- NbIn<sub>31</sub>Sn<sub>16</sub>S<sub>16</sub> (P2): r2SCAN+rVV10 bulk modulus 45 GPa
- LaSbS<sub>3</sub> (Pna2<sub>1</sub>): r2SCAN formation energy -1.38 eV per atom
- MgSnAsP (Cc): HSE06 magnetic moment 0.00 μB per atom
- Y4TiSi2O9F6 (Cmcm): r2SCAN+rVV10 volume 12.5 Å³ per atom; vs lab value: volume 12.71 Å³/atom (diffraction)
- Y<sub>2</sub>PtGe (P2<sub>1</sub>/m): r2SCAN bulk modulus 95 GPa
- Pt<sub>2</sub>CuIn (P4/mmm): r2SCAN magnetic moment 0.00 μB per atom
- Rb2Pb2Te3 (I213): r2SCAN+rVV10 density 5.97 g/cm³, energy above competing phases 26 meV/atom, cohesive energy 2.98 eV/atom
- NbSeS (P-3m1): r2SCAN+rVV10 exfoliation energy 23.3 meV/Å², exfoliation energy without the dispersion term 5.06 meV/Å²
- bilayer Ruddlesden-Popper Sr<sub>3</sub>Mo<sub>2</sub>O<sub>7</sub>: PBEsol volume 13.2 Å³ per atom
- Sr<sub>2</sub>RhO<sub>3</sub> (Immm), C<sub>i</sub> center: r2SCAN (remark: may include the filling of a band) binding energy of one added C atom -2.46 eV
- Zr<sub>5</sub>Co<sub>4</sub>Ni (Cmcm): r2SCAN density 7.60 g/cm³, energy above competing phases 87 meV/atom, cohesive energy 5.46 eV/atom, states at Fermi level 0.73 per eV per atom
- wolframite-type ScNbO4 (P2/c), (11-1) surface: r2SCAN surface energy 1.06 J/m²
- SrYF<sub>5</sub> (C2/c): HSE06 calculated band gap 9.49 eV
- Sc<sub>10</sub>Ge<sub>3</sub>Sb<sub>3</sub> (Amm2): r2SCAN magnetic moment 0.00 μB per atom
- Sn<sub>2</sub>Ge<sub>4</sub>Te<sub>7</sub> (R-3m), (0001) surface plane: r2SCAN+rVV10 surface energy 0.19 J/m²
- YPd<sub>2</sub>Cu<sub>2</sub>Ag (Imm2), (011) surface plane: RPA, on RPBE's structures adsorption energy of OH in the RPA -0.74 eV, adsorption energy of O in the RPA 0.20 eV, adsorption energy of O less that of OH in the RPA 0.94 eV